Computed values

PbSnSSe in Amm2 / r2SCAN+rVV10 / volume 26 Å³/atom
Zr2Co2In in P4/mbm, [100] axis strained uniaxially by +3% / SevenNet-l3i5 (machine-learned potential) / volume 17 Å³/atom
wurtzite GaN in P6_3mc / DFT-PBE / volume 12 Å³/atom; vs expt.: volume 11.52 Å³/atom (diffraction)
W3VS4Se4 in P-6m2 / PBE+D3(BJ) / volume 18 Å³/atom
ZnS in P3m1 / Stillinger-Weber (force field) / volume 20 Å³/atom; vs expt.: ZnS (10-layer polytype, P63mc): volume 19.76 Å³/atom (diffraction)
Al4HfZrC5 in R3m, (0001) biaxial strain, ε = +1.5% / DFT-r2SCAN / volume 12 Å³/atom
Cr2OSeBr2 in Pmm2 / rev-vdW-DF2 / volume 21 Å³/atom
InBP2 in P3m1, +3% uniaxial strain along [0001] / MACE-MPA-0 (machine-learned potential) / volume 18 Å³/atom
SnSi3O8 in C2, (001) biaxial strain, ε = -1.2% / MACE-MPA-0 (machine-learned potential) / volume 17 Å³/atom
Ta3VN4O4 in Cm, [010] axis strained uniaxially by +3% / DFT-PBE / volume 13 Å³/atom
Mo2NbN3 in P-6, [0001] axis strained uniaxially by -1.5% / DFT-r2SCAN / volume 11 Å³/atom
211 MAX phase Nb2AlC / DFT-PBE / volume 15 Å³/atom
AlB7P8 in Pmm2 / r2SCAN+D3(BJ) / volume 17 Å³/atom
ZrW2TiSi4 in Pmm2, (100) biaxial strain, ε = +1% / DFT-PBE / volume 16 Å³/atom
ZrTiSiGe in Pm / PET-OMAD-S (machine-learned potential) / volume 16 Å³/atom
Ga2AlAs3 in Imm2 / PBEsol+D3(BJ) / volume 22 Å³/atom
Pb4SSeTe2 in Pmm2, (001) biaxial strain, ε = +0.8% / DFT-PBE / volume 32 Å³/atom
AlB2-type TaB2 in P6/mmm / DFT-r2SCAN / volume 9 Å³/atom; vs expt.: volume 8.98 Å³/atom (diffraction)
AlInP2 in P3m1 / DFT-PBEsol / volume 21 Å³/atom
NiPd in R-3m / DFT-PBE / volume 13 Å³/atom
MnZnSe2 in C2/m / PET-OMat-S (machine-learned potential) / volume 20 Å³/atom
SiGe in Pmm2 / Tersoff (force field) / volume 21 Å³/atom
Sr2ZrTiO6 in P4/mcc, (001) biaxial strain, ε = +3% / optB88-vdW / volume 14 Å³/atom
ZnPbS2 in P4mm / DFT-r2SCAN / volume 23 Å³/atom